First-principles data

| Formula | Space group | System | Functional | VBM depth below vacuum [eV] | experimental value |
|---|---|---|---|---|---|
| SnHgSe2 | No. 8 | isolated sheet, thickness of 4 layers | PBE+D3(BJ) | 5.4 | - |
| wurtzite indium phosphide(10-10) surface | - | 7.1 Å thick film | LDA | 5.3 | InP (phase not stated): ionisation energy = 5.69 eV (photothreshold) |
| PbSnS2(010) surface | No. 38 | 10.2 Å thick film | HSE06@PBE | 5.2 | - |
| cadmium telluride (CdTe) | - | (110)-oriented film, thickness of about 12 Å, with substitution of the outermost Te by Se | HSE06@PBE | 5.8 | - |
| Pb4SnSe5 | I4/mmm | (100) surface, 4.3 Å film | PBEsol | 4.7 | - |
| CdHgSSe | R3m | (11-20) surface, 4.3 Å film | HSE06 | 6.2 | - |
| alumina (Al2O3) | - | (0001)-oriented film, thickness of about 13 Å, with substitution of the outermost Al by In | HSE06@PBE | 5.8 | - |
| Al4GeO8(001) surface | No. 12 | 22.8 Å thick film | LDA | 6.9 | - |
| rutile TiO2 | P42/mnm | (001) surface, 8.9 Å film | PBE | 6.4 | ionisation energy = 7.36 eV (single crystal, (001) face, photoelectron spectroscopy) |
| zinc-blende cadmium selenide(110) surface | No. 216 | 10.9 Å thick film | HSE06 | 6.3 | CdSe (wurtzite, P63mc): ionisation energy = 6.62 eV ((110) face, photothreshold) |
| indium monotelluride (InTe) | No. 194 | isolated sheet, thickness of 2 layers | HSE06 | 5.4 | - |
| baddeleyite (zirconia) | - | (001) surface, 7.8 Å thick film | PBE | 7.0 | - |
| cesium iodide (CsI) | - | (001)-oriented film, thickness of about 12 Å, with substitution of the outermost Cs by K | HSE06@PBE | 6.4 | - |
| CdZnSSe(11-20) surface | No. 156 | 6.1 Å thick film | HSE06@PBE | 6.6 | - |
| YScInN3 | - | (010)-oriented film, film thickness ~7 Å, plane indexed on the ordered lattice | PBE | 3.9 | - |
| Cd2AsCl(11-20) surface | No. 156 | 4.5 Å thick film | PBE | 5.5 | - |